Calculated properties

Formula  Symmetry  Case  experiment  Method  Remark  Result
C-type Sc2O3  -  substitutional F on the O site next to a vacancy on the O sublattice, in its lowest form at each charge  -  DFT-HSE06  the supercell may bias an open shell's anisotropy; not checked against measurements  slope of the formation energy with tensile biaxial strain in the (001) plane (charge 0, minimum over orientations) -60 meV/%; slope of the formation energy with tensile biaxial strain in the (001) plane (charge 0, maximum over orientations) 0 meV/%; slope of the formation energy with tensile strain under uniaxial stress along [110] (charge 0, minimum over orientations) -32 meV/%; slope of the formation energy with tensile strain under uniaxial stress along [110] (charge 0, maximum over orientations) 12 meV/%
Pd6/Cu(111)  -  lowest form found, unreacted with the surface  -  DFT-PBEsol  the same calculation in r2SCAN+rVV10 missed its lab check; a larger cell may hold a lower, longer shape  binding energy per atom against isolated adatoms (positive if bound) 0.53 eV; energy to detach one atom as an isolated adatom 0.81 eV; energy per atom relative to the bulk metal 0.44 eV; binding energy per atom against free atoms (positive if bound) 4.00 eV; energy to split into adsorbed clusters of 4 and 2 atoms 1.15 eV; energy to split into adsorbed clusters of 3 and 3 atoms 1.21 eV
gaseous GeH2(NHtBu)  -  name: (tert-butylamido)dihydridogermanium  -  ωB97M-V//ωB97X-D3(BJ)  not checked against measurements  adiabatic ionization energy 6.37 eV
Ge-substituted Pca2₁ Hf0.25Zr0.75O2, 6.25% of cation sites  -  stress-free, one quasi-random Zr23Hf7Ge2O64 cell  -  DFT-PBEsol  not checked against measurements  mean optical permittivity 5.38
amorphous SiO2 with one OH group to six Si (modelled as Si36O75H6)  -  one CH4 molecule, at one cell's bottleneck, in a ring of 7 Si and 7 O atoms, centred 2.1 Å from the nearest atom of the undisturbed glass, closest contact H to O 2.04 Å  -  r2SCAN+rVV10  not checked against measurements; the glass is a bond-switching model; counted from a lower form of the glass; a lower path may be missing  barrier to permeation (highest point of the easiest path through the glass, relative to the free gas) 1.70 eV; barrier to diffusion (highest point of the easiest path through the glass, relative to the lowest site) 1.99 eV; zero-point correction to the barrier to permeation 0.16 eV
Li2CuSn  F-43m  -  a = 6.279 Å (powder X-ray diffraction)  DFT-r2SCAN  -  lattice constant a 6.258 Å
Au(111) with its terrace covered by 5.2 Cl per nm²  -  etch step *AuCl2 + *Cl → AuCl3(g) (the Au is an adatom, and takes Cl from the terrace), 1.16 nm² cell  -  r2SCAN+rVV10  the saddle may be that of another motion  zero-point correction to the activation barrier -0.01 eV
HfO2/SiO2 on Si(001) (model 2)  -  model's 6 O atoms bonded to one Hf and one Si in the amorphous SiO2 on the channel's lower face in a stack  -  PBEsol on HSE06 geometries  atoms' shifts narrowly missed their lab check; one small model of the interface; includes this model's interface dipole  mean initial-state O 1s binding-energy shift (relative to the mean line inside the amorphous SiO2 on the channel's upper face) -1.11 eV; lowest initial-state O 1s binding-energy shift (relative to the mean line inside the amorphous SiO2 on the channel's upper face) -1.28 eV; highest initial-state O 1s binding-energy shift (relative to the mean line inside the amorphous SiO2 on the channel's upper face) -0.94 eV
two-atom system of uncharged C and La in free space  -  lowest electronic state found, classical scattering by the repulsive part of the potential, La striking C at rest, by laboratory energy  -  scalar-relativistic r2SCAN  not checked against measurements  nuclear stopping cross section (at 1256 eV) 534 eV Å²; nuclear stopping cross section (at 3769 eV) 932 eV Å²; nuclear stopping cross section (at 12565 eV) 1470 eV Å²; nuclear stopping cross section (at 37695 eV) 1950 eV Å²
hydroxylated m-HfO2(-111) slab with 2.3 singly coordinated and 2.3 bridge-bonded OH groups per nm² of surface  -  Cl atom (bonded to Hf of the surface; accepting an H bond from O) of reacted ZrCl4 (split into Cl3Zr (on Hf and O) and Cl (on Hf)), coverage 0.76 per nm²  -  HSE06 ΔSCF on r2SCAN+rVV10 geometries  not checked against measurements; other products may be lower  core-level Cl 2p3/2 binding-energy shift (relative to Cl bonded to Zr in gaseous ZrCl4) -3.46 eV
RhCl(CO)2 adsorbed on O-precovered Rh(111) with 6.0 O atoms per nm²  -  1.01 nm² cell  -  rev-vdW-DF2  -  shortest bond from adsorbate Rh to surface Rh 2.76 Å; shortest bond from adsorbate Cl to surface Rh 2.38 Å; longest Rh-C bond length within the adsorbate 1.86 Å; C-O bond length within the adsorbate 1.15 Å; Rh-Cl bond length within the adsorbate 2.37 Å
the reaction Hacac* → acac* + H* on Sc/Si-terminated ScSi(010) (axes c < a < b)  -  Hacac: acetylacetone (enol), acac: acetylacetonate  -  RPBE//rev-vdW-DF2  the program warned about an electronic state  activation barrier from the adsorbed reactant 0.70 eV; energy of the transition state relative to the gas-phase reactant -0.61 eV